SmAlO3 perovskite by vdW-DF3-opt2 => V/N 10.5 A^3/atom [measured: volume = 10.46 Å³/atom (diffraction)]
CsCl-type PdAl by r2SCAN+rVV10 => V/N 14.1 A^3/atom
demicheleite-(I) (BiSI) in Pnma, no. 62 by revPBE+D3 => V/N 28.8 A^3/atom [measured: volume = 29.62 Å³/atom (diffraction)]
chalcopyrite CdGeP2 by PBEsol => V/N 22.1 A^3/atom [measured: volume = 22.15 Å³/atom (diffraction)]
Ba3GeS5 in Pnma, no. 62 by r²SCAN => V/N 28.3 A^3/atom [measured: volume = 27.49 Å³/atom (296 K, diffraction)]
RbBO2 in R-3c, no. 167 by vdW-DF3-opt2 => V/N 15.8 A^3/atom [measured: volume = 16.12 Å³/atom (293 K, diffraction)]
Na2SO3 in P-3, no. 147 by PBEsol => V/N 13.2 A^3/atom [measured: volume = 13.10 Å³/atom (diffraction)]
MnP-type CoP by AM05 => V/N 11.0 A^3/atom [measured: volume = 11.66 Å³/atom (diffraction)]
YbIn3 in Pm-3m by r²SCAN => V/N 24.4 A^3/atom [measured: volume = 24.60 Å³/atom (diffraction)]
chalcopyrite AgInTe2 by BEEF-vdW => V/N 36.2 A^3/atom [measured: volume = 33.02 Å³/atom (diffraction)]
LiLuF4 in I41/a by PBE => V/N 11.9 A^3/atom
Ni2VGa in Fm-3m, no. 225 by OFR2 => V/N 11.7 A^3/atom [measured: volume = 12.23 Å³/atom (diffraction)]
NaIn(TeO3)2 in Pbca, no. 61 by LDA => V/N 14.1 A^3/atom [measured: volume = 14.96 Å³/atom (298 K, diffraction)]
FeB-type TiSi by OFR2 => V/N 14.6 A^3/atom
iridarsenite (IrAs2) by HSEsol => V/N 17.0 A^3/atom [measured: volume = 17.34 Å³/atom (diffraction)]
rhombohedral BiI3 by PBE => V/N 51.9 A^3/atom [measured: volume = 42.23 Å³/atom (diffraction)]
CaPtO3 in Cmcm, no. 63 by r2SCAN+D3 => V/N 11.3 A^3/atom [measured: volume = 11.40 Å³/atom (diffraction)]
V5Ge3 in I4/mcm, no. 140 by r2SCAN+rVV10 => V/N 13.7 A^3/atom [measured: V5Ge3 (P63/mcm): volume = 14.23 Å³/atom (diffraction)]
theta-CuAl2 in I4/mcm by r2SCAN, at 300 K with vibrations => V/N 14.6 A^3/atom [measured: volume = 14.96 Å³/atom (diffraction)]
La2O2Te in I4/mmm by PBE => V/N 22.6 A^3/atom [measured: volume = 22.26 Å³/atom (diffraction)]
PdIn in Pm-3m by r2SCAN0 => V/N 17.1 A^3/atom
villiaumite (NaF) by BEEF-vdW => V/N 13.2 A^3/atom [measured: volume = 12.44 Å³/atom (303 K, diffraction)]
KIn(TeO3)2 in Pnma, no. 62 by revPBE => V/N 18.6 A^3/atom [measured: volume = 16.01 Å³/atom (298 K, diffraction)]
YCu in Pm-3m, no. 221 by BEEF-vdW => V/N 21.4 A^3/atom